Computed values

Calculations on MgCd3Ga5 (space group Fmm2) with DFT-HSE06 yield a volume of 20 Å³ per atom.
Calculations on Ru<sub>3</sub>Ir<sub>3</sub>Co (space group #160) with DFT-PBEsol yield a volume of 13 Å³ per atom.
Calculations on Cs<sub>2</sub>NiCl<sub>5</sub> (space group #107) with DFT-PBEsol yield a volume of 32 Å³ per atom.
With PET-OMat-S (machine-learned potential), we obtain for Ti<sub>2</sub>AlC (space group #160) a volume of 14 Å³ per atom.
With PET-OMat-S (machine-learned potential), we obtain for LaY<sub>2</sub>In<sub>3</sub> (space group #123) a volume of 28 Å³ per atom.
With DFT-r2SCAN, we obtain for AgCo<sub>2</sub>NiF<sub>8</sub> (space group #65) (remark: not the ground state) a volume of 12 Å³ per atom.
Experimentally, TiS2 (P-3m1) has a volume of 19.14 Å³/atom (diffraction). With DFT (LDA), we obtain for 1T-TiS<sub>2</sub> a volume of 17 Å³ per atom.
Calculations on WRu<sub>2</sub>Zn (space group #123) with DFT-PBEsol yield a volume of 14 Å³ per atom.
Calculations on W3Pt (space group Pm-3n) with DFT-r2SCAN yield a volume of 16 Å³ per atom.
With PET-OMAD-S (machine-learned potential), we obtain for ordered CuIn<sub>2.5</sub>Ga<sub>0.5</sub>P<sub>2</sub>S<sub>2</sub> (space group #121) a volume of 22 Å³ per atom.
With PET-OMat-S (machine-learned potential), we obtain for CoNi6Sb (space group P4/mmm) a volume of 12 Å³ per atom.
With PET-OMAD-S (machine-learned potential), we obtain for La<sub>5</sub>GaSe<sub>4</sub> (space group #87) a volume of 28 Å³ per atom.